AgS2 (Pbcm) was studied in r²SCAN+rVV10, where its volume per atom equals 22.7 Å³/atom.
Within r2SCAN meta-GGA, Mn4SnGe (P4/nmm) is found to have a volume per atom of 15.6 Å³/atom.
Within r2SCAN meta-GGA, PbSnGe2Se4 (Pm) is found to have a volume per atom of 27.1 Å³/atom.
Cs3TaO4 (Pnma) was studied in r2SCAN meta-GGA, where its volume per atom equals 25.0 Å³/atom.
PtTlPb (F-43m) was studied in r²SCAN+rVV10, where its volume per atom equals 24.6 Å³/atom.
ScPd3 (P63/mmc) was studied in r2SCAN meta-GGA, where its volume per atom equals 15.8 Å³/atom. Measurements on ScPd3 (Pm-3m) find a volume of 15.50 Å³/atom (diffraction).
Within r2SCAN meta-GGA, Ti3C2Bi (P6_3/mmc) is found to have a volume per atom of 13.9 Å³/atom.
Within r2SCAN meta-GGA, Ba18BiV11O48 (Cm) is found to have a volume per atom of 16.1 Å³/atom.
AuC12F23 (P1) (ISPIN = 1) was studied in rev-vdW-DF2, where its volume per atom equals 13.7 Å³/atom.
LiAg3Te2 (P2_1/c) was studied in r2SCAN meta-GGA, where its volume per atom equals 22.8 Å³/atom.
Within r2SCAN meta-GGA, Ag2Cd2InV3O12 (Cc) is found to have a volume per atom of 13.6 Å³/atom.
TiGeO4 (Cmcm) was studied in r2SCAN meta-GGA, where its volume per atom equals 11.6 Å³/atom.